First-principles data

We ran HSE06 on Mg2CdO3 (space group P-3m1) and found that its volume per atom is 11 Å³/atom.
When V₈Pt₂O₁₅ (space group No. 15) is calculated with r2SCAN, the volume per atom is 11 Å³/atom.
We ran r2SCAN on RuSc₂ (space group No. 140) and found that its volume per atom is 20 Å³/atom.
We ran r2SCAN on MgCu2-type Ni₂Y and found that its volume per atom is 15 Å³/atom. When Ni2Y (Fd-3m) is measured, the volume is 15.43 Å³/atom (diffraction).